Calculated properties

[hybrid DFT (HSE06)] monoclinic Br5CsMgMn (C2/c, No. 15): sizes of the largest moments within atomic spheres (Mn) = 4.44 μB
[hybrid DFT (HSE06)] Ag2MnF6 (P-3): sizes of the largest moments within atomic spheres (Mn) = 2.59 μB
[hybrid DFT (HSE06)] K3AgCd2Cl9 (P-3m1): sizes of the largest moments within atomic spheres (Ag) = 0.31 μB
[hybrid DFT (HSE06)] tetragonal CuO6Sr2Te (I4/m, No. 87): sizes of the largest moments within atomic spheres (Cu) = 0.77 μB [measured: ordered moment 0.69 μB (for Cu, at 1.5 K, by neutron diffraction)]
[hybrid DFT (HSE06)] tetragonal Br2Cl4IrRb2 (I4/mmm, No. 139): sizes of the largest moments within atomic spheres (Ir) = 0.60 μB
[hybrid DFT (HSE06)] trigonal Ba2Cu2F11Y (P3_2, No. 145): sizes of the largest moments within atomic spheres (Cu) = 0.82 μB
[hybrid DFT (HSE06)] PtRhSnO6 (P42nm): sizes of the largest moments within atomic spheres (Rh) = 0.53 μB
[hybrid DFT (HSE06)] Ca3ZnP (Pnma): sizes of the largest moments within atomic spheres (Zn) = 0.18 μB